Computed values

crystal; space group; system; method; computed bandgap energy [eV]; lab value
gallium aluminum nitride (GaAl2N3); P3m1, no. 156; (0001) plane strained biaxially by -1%; mBJ; 4.08; GaAl2N3 (alloy, P63mc): band gap 4.87 eV (film, optical transmittance and reflectance)
iron manganese boride (FeMn3B2); Fmm2, no. 42; -; GGA-PBEsol; 0.00; -
beryllium magnesium zinc telluride (BeMgZn2Te4); P-42m, no. 111; -; BEEF-vdW; 1.58; -
K2CuF2Br2; C2/m, no. 12; -; HISS; 3.39; -